## ordered In$_{0.5}$Al$_{1.5}$O$_{3}$ (space group R3), (0001) in-plane biaxial strain of +1.6%
PBE results
m$_{e}$*: 0.34 mₑ

## ordered AlP$_{0.75}$Sb$_{0.25}$ (space group Amm2)
WC results
m$_{e}$*: 0.30 mₑ

## η2-AlCu, under uniaxial strain of +3% in the [001] direction
LDA results
electronic DOS in a window of about ±0.2 eV centered on the Fermi energy: 0.205 states/eV per atom
elastic strain energy: 5.922 meV/atom
uniaxial stress (tension positive): 4.863 GPa

## Ba$_{3}$SnO$_{4}$, freestanding sheet
PW91 results
remark: doubtful
electron affinity (EA): 2.54 eV

## ordered In$_{1.5}$Al$_{0.5}$O$_{3}$ (space group R3), (0001) in-plane biaxial strain of +1.6%
HSE06@PBE results
computed E$_{g}$: 3.13 eV

## GeF2 (space group P212121)
PBEsol results
mass density: 3.867 g/cm³
average nearest-neighbor distance ⟨d$_{NN}$⟩: 1.896 angstrom
a-axis length: 4.885 angstrom
lattice parameter b: 4.917 angstrom
c lattice constant: 7.911 angstrom
mean bond length between the Ge site and its 4 nearest neighbours: 2.055 angstrom
observed: density 3.64 g/cm³ (orthorhombic, 298 K), a = 4.682, b = 5.158, c = 8.312 Å (diffraction, on the paper's own axes)

## Cr$_{6}$RuIrN$_{2}$ (space group P4/mmm), (001) in-plane biaxial strain of +3%
LDA results
electronic DOS in a window of about ±0.2 eV centered on the Fermi energy: 1.345 states/eV per atom

## NbTi$_{3}$Si$_{2}$Ge$_{2}$ (space group Pmmm)
PET-OMat-S (machine-learned potential) results
mean atomic volume: 15.8 Å^3/atom

## Cs$_{2}$AgAlCl$_{6}$ (space group Fm$\bar{3}$m)
r2SCAN results
computed E$_{g}$: 2.89 eV

## ordered In$_{0.8}$Al$_{0.2}$As$_{0.6}$Sb$_{0.4}$ (space group Cm)
PET-OMat-S (machine-learned potential) results
G$_{VRH}$: 24.21 GPa
E$_{Hill}$: 61.66 GPa

## Pt$_{3}$Zn$_{3}$Sn$_{2}$ (space group P$\bar{6}$m2), +3% (0001) biaxial strain, out-of-plane dimension fixed
PBEsol results
computed E$_{g}$: 0.00 eV

## Si$_{4}$C$_{3}$Ge (space group Amm2)
PBEsol results
electronic DOS in a window of about ±0.2 eV centered on the Fermi energy: 0.106 states/eV per atom

## PbHgF$_{3}$ (space group R3c)
PET-MAD-S 1.6 (machine-learned potential) results
elastic modulus C$_{44}$: 10.21 GPa

## Ag$_{4}$MnNi$_{3}$O$_{8}$ (space group R$\bar{3}$m)
PBE+U results
net spin moment: 0.44 μB/atom

## ScYN$_{2}$ (space group P3m1)
PBE results
m$_{e}$*: 0.69 mₑ

## NiCu (space group Pm-3m)
MACE-MPA-0 (machine-learned potential) results
enthalpy of formation: 0.09 eV/atom

## BiSb$_{5}$Se$_{2}$Te$_{7}$, freestanding sheet
HSE06 results
computed lowest direct bandgap: 1.213 eV

## MgLaScO4 (space group I4mm)
PBEsol results
mean atomic volume: 12.1 Å^3/atom

## HfMoN$_{2}$ (space group P$\bar{6}$m2)
PET-MAD-S 1.6 (machine-learned potential) results
remark: without LO-TO splitting
highest Γ-point phonon frequency: 656 cm^-1

## Rb$_{2}$TeCl$_{3}$Br$_{3}$ (space group R3m), under uniaxial strain of +1.5% in the [11$\bar{2}$0] direction
PBEsol results
computed E$_{g}$: 2.13 eV

## CdMnTe$_{2}$ (space group Pmmm)
PBEsol results
a-axis length: 4.109 angstrom
lattice parameter b: 4.134 angstrom
c lattice constant: 5.872 angstrom
mass density: 7.035 g/cm³
average nearest-neighbor distance ⟨d$_{NN}$⟩: 2.914 angstrom

## PtNiSi2 (space group Pmn21), +0.75% uniaxial strain along [010]
PBEsol results
maximum first-shell Ni–neighbour separation r$_{max}$: 2.806 angstrom
mean lateral strain ε$_{lat}$: -0.251 %

## LaCuNCl (space group R3m)
PBEsol0 results
computed E$_{g}$: 3.95 eV

## InScO3 (space group R3c)
HSE06 results
computed E$_{g}$: 4.17 eV